Calculations on As1 Ga4 P3 [Amm2] (pressurized to 6 GPa) with PBE yield a static dielectric constant of 12.5. Calculations on Al1 Ga1 O3 [R3c] (-1% biaxial strain parallel to (11-20)) with PBEsol yield a static dielectric constant of 12.3. Calculations on α-pearl ash [P6₃/mmc] (under uniaxial strain of -3% in the [0001] direction) with PBE yield a static dielectric constant of 9.8. Measurements on unstrained K2CO3 (P21/c) find a static permittivity of 4.96 (291 K, dielectric measurement at 200 kHz). With PBE, we obtain for wurtzite aluminium antimonide (remark: doubtful) a static dielectric constant of 13.1. In experiments on AlSb (F-43m), the static permittivity is 10.9 (at microwave frequency).